We ran r²SCAN on Ca3Mg7Au4 [C2/m] and found that its states at the Fermi level per eV per atom of its element (Ca 3d) is 0.57 and its states at the Fermi level per eV per atom of its element (Au 5d) is 0.041.

When Y3Mg4Rh4 [Immm] is calculated with r²SCAN, the permittivity at 633 nm (ε1) is -9.4 and the permittivity at 633 nm (ε2) is 23.

We ran r²SCAN+U on Y2MoO5 [Pnma] and found that its elastic constant (C44) is 115 GPa, its elastic constant (C55) is 102 GPa and its elastic constant (C66) is 109 GPa.

We ran r²SCAN on Mn5Pd6Ga [Immm] and found that its plasma frequency is 2.47 eV, its rms Fermi velocity is 3.02 ×10⁵ m/s, its resistivity times mean free path is 27.0 ×10⁻¹⁶ Ω m², its lowest plasma frequency is 1.82 eV, its highest plasma frequency is 2.95 eV and its resistivity times mean free path along best axis is 19.9 ×10⁻¹⁶ Ω m².

We ran r²SCAN on Hf2Ni9Cu [P4/mmm] and found that its resistivity times mean free path along worst axis is 41.1 ×10⁻¹⁶ Ω m² and its spin polarisation of current is 6 %.

When scandium sesquisulfide [P-1] is calculated with r²SCAN, the gap slope with pressure is -36.1 meV/GPa, the calculated gap slope with log volume is 2.30 eV, the calculated least direct gap slope with log volume is 0.92 eV and the hydrostatic bulk modulus is 63.7 GPa.

When Fr2GeAs2 [Ibam] is calculated with r²SCAN+rVV10, the energy above hull is 0.0 meV/atom, the density is 5.89 g/cm³ and the formation energy with spin-orbit coupling is -0.520 eV/atom.

We ran r²SCAN on Pr5As2O10Cl [C2/m] and found that its distance to the next valence band is 0.17 eV.

We ran r²SCAN+rVV10 on 2H epsilon-gallium(II) selenide and found that its hole mass (in the ab plane) is 1.6 m_e and its hole mass (along c) is 0.15 m_e. When it is measured, the hole mass is 1.1 m_e (epsilon (AB stacking), in the basal plane, 85 K, ARPES).

We ran HSE06 on Li2MnI4 [I-42m] and found that its calculated band gap is 4.49 eV.

We ran r²SCAN shifted to the HSE06 gap on NaPd2S3 [P-3m1] and found that its refractive index at 589 nm (across c) is 3.22 and its refractive index at 589 nm (along c) is 3.00.

When Mg2ZnGa [P4/mmm] is calculated with r²SCAN, the field gradient Vzz (Mg) is 0.17 ×10²¹ V/m², the field gradient's asymmetry (Mg) is 0.33, the quadrupole coupling size (Mg) is 0.834 MHz, the highest NQR line (Mg) is 0.245 MHz, the field gradient Vzz (Zn) is -0.65 ×10²¹ V/m² and the field gradient's asymmetry (Zn) is 0.00.

We ran r²SCAN on calcium tantalum oxynitride [P2_1/c] and found that its electron mass (along b) is 0.44 m_e, its electron mass (at 10° from a) is 0.53 m_e and its electron mass (at 10° from the normal to the ab plane) is 0.63 m_e.

We ran r²SCAN on MnAl2Se3S [P1] and found that its energy of formation is -1.06 eV per atom.

When Mg6Ir2Pd [P-3m1] is calculated with r²SCAN, the reflectance (450 nm) is 49 %, the reflectance (550 nm) is 56 %, the reflectance (633 nm) is 63 % and the reflectance (650 nm) is 63 %.

We ran r²SCAN+U on FeCr(PO4)2 [R3] and found that its energy above hull is 44 meV/atom and its density is 3.53 g/cm³.